Calculated properties

According to PBEsol, ilmenite-type CaPbO3 has a Hill shear modulus of 45.95 GPa, a Young's modulus (Voigt–Reuss–Hill average) of 121.4 GPa, a C11 of 200.5 GPa, a C12 of 108.8 GPa and a C13 of 71.39 GPa.
According to PBEsol, Nb1 O6 Pb2 Zr1 (R3m) (remark: without LO-TO splitting) has a highest Γ-point phonon frequency of 764 cm⁻¹.
According to HSEsol, galena (PbS) (Fm-3m) (+1.5% uniaxial strain along [110]) has a computed energy band gap of 0.6 eV. Measurements on unstrained PbS (Fm-3m) find a band gap of 0.41 eV (powder, diffuse reflectance).
At the r2SCAN level, Cd2 S1 Te4 Zn3 (R3m) shows a formation energy from the elements of -0.6 eV atom⁻¹.
At the HSE06 level, Al1 B1 N2 (P-4m2) (ε_biax = +1% in the (001) plane) shows a computed direct gap E_g,dir of 4.389 eV.
According to r2SCAN, Co1 F6 Sr1 (R-3m) (+0.75% [1-100] uniaxial strain) has a softest optical mode frequency at q = 0 (negative if unstable) of -44.38 cm⁻¹.
According to vdW-DF-cx, Al3 Co2 Ti1 (P4/mmm) has a mean atomic volume of 13 A^3/atom.
At the rVV10 level, P1 Pb1 (C2/m) shows a mean atomic volume of 27 A^3/atom.